Formula	Space group	System	Functional	Volume [Å³/atom]	experiment
Al32PN31	P-43m	-	r2SCAN	10.7	-
ordered PbTe0.5Se0.5	R-3m	-	r2SCAN	32.1	-
AgLa5S8	I-4	-	r2SCANh	23.8	-
Al4MgGd5	P4/mmm	-	r2SCAN	24.8	-
Sb3Te2	P-3m1	-	r2SCAN	33.3	-
CoSc4As	P4/nbm	-	r2SCAN	20.0	-
OsCd23Hg8Te32	P222	-	r2SCAN+rVV10	34.3	-
LiWMoO11P2	Cm	-	r2SCAN+U	12.3	-
delafossite AlAgO2	R-3m	-	r2SCAN+rVV10	10.9	AlAgO2 (P63/mmc): volume = 11.09 Å³/atom (diffraction)
stannite SnHgCu2S4	-	-	r2SCANh	21.3	-
La8Te2S2I5	P-3m1	-	r2SCAN+rVV10	32.9	-
Sc10Ge3Te3	P-62m	-	r2SCAN+rVV10	21.1	-
Bi2Pb2La	R-3m	-	r2SCAN	36.5	-
TiP4O12	Pbcn	no spin	r2SCAN	12.8	-
Ti2Sc2N3	C2/m	-	r2SCAN	11.9	-
SnTi11La24O60	Pm	-	r2SCAN	15.6	-